First-principles data

ωB97M-V/SMD//B3LYP-D4 run on aqueous cleavage of the B-O bond of [B(OH)3-OSiH3]⁻ (a cluster model of borosilicate glass) by water, 3 further explicit waters, in pure water, dissociative path (remark: this method missed its lab check; the change with temperature is unreliable) finished: effective activation Gibbs energy at 80 °C (maximum rise above the lowest preceding minimum, reactants included) = 50.5 kJ mol⁻¹, decadic logarithm of the Eyring–Polanyi rate per bond in s⁻¹ at 80 °C in neat water = 5.4, effective activation Gibbs energy at 160 °C (maximum rise above the lowest preceding minimum, reactants included) = 63.6 kJ mol⁻¹, decadic logarithm of the Eyring–Polanyi rate per bond in s⁻¹ at 160 °C in neat water = 5.3
LAK with a full core hole on r2SCAN geometries run on InGaZnO4 (amorphous, low density, 4.75 g/cm³), O atom (neighbours Ga at 1.78 Å (which has 4 O), Zn at 2.03 Å (4 O), In at 2.07 Å (4 O)), defect-free, quenched sample 3, 1 eV broadening, energy scale calibrated to ZnO's measured peak (remark: such values missed their lab check; a learned potential made the glass) finished: X-ray absorption onset E_onset at the O K edge (0.25 Mb criterion) = 531.73 eV, O K-edge XAS intensity-weighted average energy (IWAE, 528–548 eV) = 538.60 eV, O K-edge NEXAFS peak position (1st of 3) = 533.5 eV, O K-edge XAS peak position (peak 2 of 3) = 536.0 eV, energy of the 3rd of 3 absorption maxima at the oxygen K edge = 544.2 eV
r2SCAN + Boltzmann transport with a constant mean free path run on C15b AuBe5, r2SCAN structure (remark: not checked against measurements) finished: three-axis average of the transverse orbital MR at a field-mean free path product of 100 T nm = 0.30 %, three-axis average of the transverse orbital MR at a field-mean free path product of 1000 T nm = 17 %, orbital Δρ_∥/ρ_0 averaged over three axes at Bℓ = 100 T·nm = 0.28 %, orbital Δρ_∥/ρ_0 averaged over three axes at Bℓ = 1000 T·nm = 9.4 %
rev-vdW-DF2//r2SCAN+rVV10 run on a-SiO2 with a surface OH coverage of 4.1 per nm², reaction O-H* + HfCp2Me2 → O-Hf(C5H5)2Me* + CH4 (HfCp2Me2 = bis(cyclopentadienyl)dimethylhafnium) at a full inhibitor layer of acetic acid (bound by AcOH + OH* → C2H3O2* + H2O; 3.4 per nm²), 1.45 nm² cell (remark: not checked against measurements; one patch of a glass that a learned potential made; the slab has a lower form) finished: saddle-point energy relative to the isolated reactants = 0.92 eV, E_a from the adsorbed state = 1.61 eV, change in transition-state energy on inhibition, inhibited minus uninhibited, most favourable site on each surface = 1.64 eV
r2SCAN+rVV10 run on 4-layer MoSe2 with AbA CaC BcB CbC stacking, sites lettered from the bottom, anions in capitals (remark: not checked against measurements) finished: ΔV (electrostatic potential averaged over atomic sites, layer 2 − layer 1, counted from the bottom) = 55.6 mV, interlayer electron transfer from layer 1 up to layer 2 = -1.56 ×10¹² cm⁻², ΔV (electrostatic potential averaged over atomic sites, layer 3 − layer 2, counted from the bottom) = 48.7 mV, interlayer electron transfer from layer 2 up to layer 3 = -1.52 ×10¹² cm⁻², ΔV (electrostatic potential averaged over atomic sites, layer 4 − layer 3, counted from the bottom) = -6.9 mV, interlayer electron transfer from layer 3 up to layer 4 = 0.10 ×10¹² cm⁻²
r2SCAN + transition-state theory with r2SCAN vibrations run on Ru2Si [Pnma], 0.2 at.% excess Ru (remark: this method missed its lab check on diffusion in compounds; a lower path may exist) finished: local Arrhenius slope −k_B ∂ln D/∂(1/T) at 300 °C for net-transport, non-tracer D of Si along c = 4.57 eV, base-10 logarithm of the net-transport diffusion coefficient of silicon along [001], as distinct from its tracer value, in cm²/s at 100 °C = -59.3, base-10 logarithm of the net-transport diffusion coefficient of silicon along [001], as distinct from its tracer value, in cm²/s at 300 °C = -38.0, base-10 logarithm of the net-transport diffusion coefficient of silicon along [001], as distinct from its tracer value, in cm²/s at 400 °C = -32.0, D_0 of Si for net transport (not tracer), ∥ c = 200 cm²/s, activation volume for net-transport (non-tracer) diffusion of Si along the c axis = 0.57 atomic volumes
optB88-vdW//rev-vdW-DF2 run on the reaction SiI2N(CH3)2* → SiIN(CH3)2* + I* on Si-terminated C54-TiSi2(111) (remark: not checked against measurements) finished: surface reaction energy ΔE, each adsorbate in its own cell = 0.00 eV
r2SCAN run on Si3Ge in the P-4m2 structure with 0.694% substitution of Si by In (2.5×10²⁰ cm⁻³), ordered alloy, periodic array of neutral dopants, site beside 2 Si and 2 Ge, at the undoped r2SCAN lattice, site symmetry mm2, no spin-orbit coupling (remark: the same calculation in HSE06 missed its lab check; another form is close in energy, and other methods may prefer it) finished: calculated E_g(doped) − E_g(undoped), taken between host-like band edges = -0.079 eV
r2SCAN with spin–orbit coupling + Boltzmann transport with a constant mean free path run on ScNiSn intermetallic [P-62m], r2SCAN structure (remark: the same calculation in r2SCAN missed its lab check; so anisotropic that a polycrystal's value can lie far from the mean) finished: ordinary low-field Hall coefficient R_H for B ∥ a at 295 K (negative for electrons) = 0.853 ×10⁻¹⁰ m³/C, normal Hall coefficient at 295 K in a weak magnetic field parallel to c (negative for n-type conduction) = 49.5 ×10⁻¹⁰ m³/C, direction-averaged initial slope dρ_H/dB of the ordinary Hall resistivity at 295 K (negative if electron-like) = 17.1 ×10⁻¹⁰ m³/C
harmonic transition-state theory on optB88-vdW//rev-vdW-DF2 run on dissociation of adsorbed MoOCl2 into MoCl2* and O* on Si-terminated t-MoSi2(112) (tetragonal) (remark: the same calculation in rev-vdW-DF2 missed its lab check on barriers) finished: log10(k_f/s⁻¹) at 200 °C = 9.7, log10(k_f/s⁻¹) at 300 °C = 10.2, log10(k_f/s⁻¹) at 400 °C = 10.6, log10 of the site-normalized backward rate constant in s⁻¹ at unit coverages, 300 °C = 5.1
LDA on r2SCAN+rVV10 geometries run on substrate-free TiO2 film (tetragonal rutile, P42/mnm) with (100) orientation and 6 layers of cations, 2×2 cell, with 5 H2O taken up on each face per 54 Å² cell (remark: the same calculation in r2SCAN+rVV10 missed its lab check) finished: surface energy (mean of both faces, relative to the crystal and free H2O at 0 K) = -0.90 J m⁻², [E(slab + n H2O) − E(bare slab) − n E(H2O)]/n = -1.335 eV
RPBE on rescaled r2SCAN geometries run on titanium diboride (TiB2) [P6/mmm] finished: heat of formation = -1.03 eV/atom [lab value: formation enthalpy -323.6 kJ/mol (298 K, oxygen bomb calorimetry)]
r2SCAN+rVV10//rev-vdW-DF2 run on CH3 on CoSi(100) with mixed Co/Si termination, 1.17 nm² cell (remark: not checked against measurements; the slab's lower magnetic state isn't used) finished: average adsorption energy per adsorbate at a coverage of 0.9 nm⁻² (negative if bound) = -2.27 eV, average adsorption energy per adsorbate at a coverage of 3.4 nm⁻² (negative if bound) = -2.23 eV, average adsorption energy per adsorbate at a coverage of 5.1 nm⁻² (negative if bound) = -2.21 eV, average adsorption energy per adsorbate at a coverage of 6.8 nm⁻² (negative if bound) = -2.05 eV, average adsorption energy per adsorbate at a coverage of 8.5 nm⁻² (negative if bound) = -1.91 eV, average adsorption energy per adsorbate at a coverage of 10.2 nm⁻² (negative if bound) = -1.67 eV
ωB97M-V//r2SCAN+rVV10 run on a-HfO2 with a surface OH coverage of 6.7 per nm², reaction Ru(chd)(CO)3 → Ru(chd)(CO)2* + CO (Ru(chd)(CO)3 = tricarbonyl(1,3-cyclohexadiene)ruthenium), 1.19 nm² cell (remark: r2SCAN+rVV10 missed its lab check on barriers; one patch of a glass that a learned potential made) finished: E_a from the adsorbed state = 1.52 eV, saddle-point energy relative to the isolated reactants = 0.40 eV
r2SCAN run on iridium (Ir) [Fm-3m], unsupported Ø 1.24 nm nanowire with [110] axial orientation, made, 23 atoms per repeat, 300 K, current along the wire (remark: not checked against measurements; magnetic here, unlike the bulk, perhaps spuriously; functionals differ widely on its moments; its moments gain little, and may vanish with more k-points; a lower magnetic state may have been missed) finished: conductance in the ballistic limit (Fermi energy shifted by -0.2 eV) = 25.8 G₀, conductance in the ballistic limit (Fermi energy shifted by -0.1 eV) = 26.2 G₀, conductance in the ballistic limit (Fermi energy shifted by +0.1 eV) = 27.0 G₀, conductance in the ballistic limit (Fermi energy shifted by +0.2 eV) = 25.7 G₀
transition-state theory on rev-vdW-DF2//r2SCAN+rVV10 (no better than guessing on published processes) run on clean Mo(110) compared with amorphous Ta2O5 with an OH density of 4.7 nm⁻², initial uptake of MoCl5 after the inhibitor pyridine (100 Pa; a layer with a one-molecule gap in each cell wherever it stays), precursor at 10 Pa (remark: this method missed its lab check on sticking probabilities; first steps on ideal surfaces, not a film's selectivity; one patch of a glass that a learned potential made; the slab has a lower form; this approach missed its lab check on selectivity; uptake on Mo(110) may be too high; uptake on Ta2O5 may be too high) finished: log10 of the uptake selectivity for Mo(110) over Ta2O5 (ratio of rates) at 250 °C = 0.0, log10 of the uptake selectivity for Mo(110) over Ta2O5 (ratio of rates) at 400 °C = -0.2
optB88-vdW//rev-vdW-DF2 run on dissociation of adsorbed MoOCl3 into adsorbed MoCl3 and O on Mo(321) (remark: the same calculation in rev-vdW-DF2 missed its lab check; it probably has a faster way to split; a reactant or product has no intact minimum; further bonds break past the saddle) finished: activation barrier relative to the adsorbed reactant = 0.50 eV, transition-state level on the energy profile, with the gas-phase reactant as zero = -5.85 eV
r2SCAN+rVV10//rev-vdW-DF2 run on reaction Pt(MeCp)(CH3)3(g) + H2(g) → Pt(s) + cyclo[C(CH2)CHCHCHCH](g) + 3 CH4(g) (remark: this method missed its lab check, putting depositions too far uphill) finished: reaction energy (electronic) = -1.96 eV, reaction free energy ΔG(T = 200 °C, p_i = 1 bar for each gas) = -3.17 eV, reaction free energy ΔG(T = 300 °C, p_i = 1 bar for each gas) = -3.42 eV, reaction free energy ΔG(T = 400 °C, p_i = 1 bar for each gas) = -3.66 eV
harmonic transition-state theory on optB88-vdW//rev-vdW-DF2 run on the reaction Al(N(CH3)2)(Cp)* → Al(N(CH3)2)* + (Cp)* on Al/Rh-terminated RhAl(110) (remark: the same calculation in rev-vdW-DF2 missed its lab check on barriers; no saddle, and the path may rise further) finished: log10(k_f/s⁻¹) at 200 °C = 10.3, log10(k_f/s⁻¹) at 300 °C = 10.6, log10(k_f/s⁻¹) at 400 °C = 10.9, log10 of the site-normalized backward rate constant in s⁻¹ at unit coverages, 300 °C = 9.7
scalar-relativistic LDA run on single gas-phase pair of neutral Br and Tl atoms, lowest electronic state found, head-on collision, by centre-of-mass energy (remark: not checked against measurements; lacks spin-orbit coupling, which matters here) finished: turning-point distance for a collision energy of 1 eV = 1.897 Å, turning-point distance for a collision energy of 3 eV = 1.831 Å, turning-point distance for a collision energy of 10 eV = 1.679 Å, turning-point distance for a collision energy of 30 eV = 1.467 Å, turning-point distance for a collision energy of 100 eV = 1.195 Å
HSE06 ΔSCF on r2SCAN+rVV10 geometries run on bare monoclinic ZrO2(-111), surface Zr atom (bonded to 6 O, and to O of the adsorbate; 0.8 Å below the adsorbate-free surface's top heavy atom; one of 2 alike) beside intact adsorbed HCOOH, coverage 0.75 per nm² (remark: its lab check passed, but had no case like this; its calibration, in a metal, may not carry over; at best metastable, as a reacted form is lower; less sure for a transition metal in a compound) finished: E_B(Zr 3d5/2) (adsorbate-free surface E_vac = 0, calibrated to one experimental line) = 186.68 eV
r2SCAN+rVV10 run on Rh(111) (clean surface), surface Rh atom (bonded to 9 Rh, and to C of the adsorbate; 0.1 Å above the adsorbate-free surface's top heavy atom) beside intact adsorbed CF3, coverage 1.01 per nm² finished: min. Rh-Rh bond distance = 2.69 Å, upper end of the Rh–Rh bond-length range = 2.76 Å, length of the Rh-C bond to the adsorbed species = 2.01 Å
r2SCAN+rVV10 run on Al:Hf0.5Zr0.5O2 in the antipolar Pbca phase, 6.25 cation% Al, with compensating V_O on 1.56% of O sites, clamped to the polar phase's (001) plane at -1% biaxial strain, in its own lowest orientation, one quasi-random Hf15Zr15Al2O63 cell (remark: not checked against measurements) finished: ΔE vs. polar Pca21 film = -7.3 meV per formula unit
rev-vdW-DF2 run on splitting of chemisorbed Al(CH3)Cl into adsorbed Al(CH3) and a chlorine adatom on Al-terminated Al3Ta(110) finished: Al-Cl bond length in the transition state (breaking bond) = 3.23 Å, imaginary frequency of the transition state (magnitude, rigid slab) = 43 cm-1, Bader charge on the adsorbate in the transition state (net) = -0.57 e, ZPE difference between transition state and initial state = -0.01 eV